Calculated properties

| Compound | Space group | Case | Theory | Cell volume per atom [A^3/atom] | measured |
|---|---|---|---|---|---|
| trigonal CdSnNP | P3m1 | - | PET-OMat-S (machine-learned potential) | 20.8 | - |
| rhombohedral BiAlO3 | - | - | r²SCAN | 11.0 | - |
| monoclinic ordered GaAs0.5P0.5 | P2_1/m | 2 + 2 superlattice | GFN1-xTB (tight binding) | 24.4 | - |
| Li4ZnFeO4 | P-3m1 | 1 + 1 superlattice | PET-OMat-S (machine-learned potential) | 9.0 | - |
| hcp hafnium metal | P6_3/mmc | - | GGA-PBE | 22.4 | volume 22.35 Å³/atom (diffraction) |
| orthorhombic LaTeBr | Pnma | - | GGA-PBE | 30.8 | - |
| trigonal AlBNAs | P3m1 | - | GGA-PBE | 12.6 | - |
| tetragonal ordered AgAl0.5In0.5Te2 | I-4 | 1 + 1 superlattice | LDA | 30.4 | - |
| tetragonal ordered ThSi0.5Ge0.5Te | P4/nmm | 2 + 2 superlattice | r²SCAN | 27.2 | - |
| cubic Hf6AlSn | Pm-3 | - | r²SCAN | 21.0 | - |
| PbSiGe2 | P3m1 | - | GGA-PBEsol | 26.0 | - |
| wurtzite HgTe | P63mc | - | Stillinger-Weber (force field) | 33.7 | HgTe (F-43m): volume 34.01 Å³/atom (diffraction) |
| Li4TeSeO6 | P1 | 1 + 1 superlattice | SevenNet-0 (machine-learned potential) | 12.8 | - |
| trigonal ordered Na0.5Li0.5Se | P3m1 | - | GGA-PBEsol | 21.9 | - |
| WAlN2 | P3m1 | - | LDA | 10.9 | - |
| tetragonal ordered CdS0.5Se0.5 | P-4m2 | - | PET-MAD-S 1.6 (machine-learned potential) | 27.0 | - |
| monoclinic ZrSnSe4 | C2/m | - | r2SCAN+D3(BJ) | 26.1 | - |
| TaRuRhCo | Pmmm | - | GGA-PBE | 14.0 | - |
| hexagonal InGaO3 | P63/mmc | - | GGA-PBEsol | 11.6 | volume 11.42 Å³/atom (diffraction) |
| Hf2CN | R-3m | - | MACE-MPA-0 (machine-learned potential) | 12.1 | - |
| monoclinic PdNiGeSi | Pm | - | PET-OMat-S (machine-learned potential) | 14.4 | - |
| trigonal TaVC | P3m1 | - | SevenNet-0 (machine-learned potential) | 12.9 | - |
| tetragonal ordered Mg2Si0.5Ge0.5 | P4/mmm | 1 + 1 superlattice | GGA-PBEsol | 21.3 | - |
| trigonal WMoCo3Ni3 | P3m1 | 2 + 2 superlattice | EAM (force field) | 12.1 | - |